TiZr5Te2 [C2] / DFT (r2SCAN) / transport spin polarization (negative if minority spins dominate) 0.0 % / minimum directional plasma frequency 1.15 eV / intraband plasma frequency maximised over crystal directions 1.62 eV / resistivity scaling figure of merit ρ0 × λ 40.8 10⁻¹⁶ Ω m² / resistivity–mean free path product along the most favorable axis 32.1 10⁻¹⁶ Ω m² / highest ρλ among the transport axes 54.6 10⁻¹⁶ Ω m²
LiMg2TcN4 [Pna21] / r²SCAN with independent particles and HSE06's gap, where absorption reaches 1 per μm (remark: by direct transitions alone, 0.09 eV above the indirect gap) / photon energy at α = 1 × 10⁴ cm⁻¹ 3.24 eV
CsAuCl3 [P2/m] / rev-vdW-DF2 / heat of formation -1.16 eV atom⁻¹
LaSi3N5 [P212121] / DD-r²SCANH with spin-orbit coupling / computed VBM–CBM gap 5.39 eV; vs measured: optical gap 4.5 eV (as the onset of absorption, at an unstated temperature, by diffuse reflectance)